Formula; Space group; System; Theory; Remark; Result; experiment
LaIrIn2; Pbcm; -; DFT (r2SCAN); -; formation energy from the elements -0.70 eV atom⁻¹; -
Ga2Si2O7; P2_1/c; -; DFT (r2SCAN); -; "r2SCAN-BTE phonon thermal conductivity at 300 K, maximised over all directions 11.53 W/(m K); fraction of bulk lattice thermal conductivity retained at a grain size of 50 nm at 300 K (r2SCAN) 44.2 %"; -
V2IrC; P6_3/mmc; -; DFT (r2SCAN); -; formation energy from the elements -0.62 eV atom⁻¹; -
Sr5As2P6; C2/m; temperature: 300; r2SCAN+rVV10; -; "r2SCAN-BTE phonon thermal conductivity at 300 K, maximised over all directions 4.17 W/(m K); Tr(κL)/3 of the isotopically pure material at 300 K (BTE, r2SCAN functional) 3.70 W/(m K); 4-phonon to total scattering rate ratio for heat-carrying modes (phonon BTE, r2SCAN, 300 K) 7.2 %; cutoff MFP giving half of the total lattice thermal conductivity at 300 K by the BTE with the r2SCAN meta-GGA 44.5 nm; κ_lat along the a axis at 300 K from the phonon Boltzmann equation in r2SCAN 3.26 W/(m K); component of the lattice thermal conductivity tensor along b at 300 K (DFT-r2SCAN, BTE) 3.71 W/(m K)"; -
Cu4MnTe4; I-42m; -; r2SCAN+U; -; net magnetization 0.45 μB/atom; -
V5P2N; Pbam; -; DFT (r2SCAN); -; "relative width of the superconducting gap distribution on the Fermi surface in r2SCAN, with any spin-orbit coupling correction 100 %; intrinsic London penetration depth from r²SCAN, with any correction for spin-orbit coupling 126 nm; r2SCAN superconducting coherence length in the clean limit, including any spin-orbit correction 109 nm; electron–phonon coupling constant times mean square phonon energy (r2SCAN, including any spin–orbit correction) 565 meV²; logarithmic average phonon frequency ω_log in r2SCAN, including any spin-orbit correction 28.6 meV"; -
GaAlO3; Pna2_1; (010) face; DFT (r2SCAN); -; E_surf 1.58 J/m²; -
Sc2N; R-3m; -; DFT (r2SCAN); -; "RMS Fermi velocity vF,rms 3.19 10⁵ m/s; plasma frequency ωp along a 4.08 eV; Drude plasma frequency for E ∥ b 4.08 eV; Drude plasma frequency for E ∥ c 2.05 eV"; -
Tb3P2S; Immm; -; isotropic Eliashberg theory in r2SCAN; -; r2SCAN-based isotropic Migdal–Eliashberg critical temperature corrected for spin-orbit interaction where applicable 0.0 K; -
TiSn3O8; Cmmm; -; DFT (r2SCAN); -; theoretical Eg 2.40 eV; -
cubic perovskite SrTiO3; -; -; r2SCANh; without LO-TO splitting; maximum zone-center phonon frequency (no LO-TO splitting) 542 cm^-1; highest zone-centre phonon 546 cm⁻¹ (cubic perovskite, earlier experimental reports)
LaBiF6; Amm2; -; DFT (r2SCAN); -; "high-frequency dielectric constant 3.04; lowest Γ-point optical vibrational wavenumber -27 cm^-1; highest Γ-point phonon frequency including LO–TO splitting 460 cm^-1"; -